First-principles data

Measurements on ZnSe (F-43m) find a volume of 22.76 Å³/atom (diffraction). According to SevenNet-l3i5 (machine-learned potential), ZnSe in R3m has a volume of 24 Å³ per atom. As measured, MgCuAs (P4/nmm) has a volume of 16.31 Å³/atom (diffraction). According to PBEsol, MgCuAs in P4/nmm has a volume of 16 Å³ per atom. According to PET-MAD-S 1.6 (machine-learned potential), Y2AsTe in R-3m has a volume of 27 Å³ per atom. At the r²SCAN level, Al3PAs2 in I-4m2 (+0.8% biaxial strain in the (110) plane) shows a volume of 22 Å³ per atom. According to r²SCAN, Rb$_2$KTeH in P4/mmm has a volume of 34 Å³ per atom. At the PBEsol level, Ba3MoO6 in R-3 shows a volume of 18 Å³ per atom. In the lab, unstrained WAlO4 (C2/m) shows a volume of 9.78 Å³/atom (diffraction). According to PET-OMAD-S (machine-learned potential), WAlO$_4$ in Cmmm (biaxial ε$_∥$ = -2%, (001) plane) has a volume of 10 Å³ per atom. According to AM05, La$_2$AuSb in P4/mmm has a volume of 28 Å³ per atom.